DFT results

Measurements on ZnSe (F-43m) find a volume of 22.55 Å³/atom (diffraction).
Q: What does PBE+D3(BJ) give for ZnSe (space group P4/nmm)?
A: The volume per atom is 21 Å³/atom.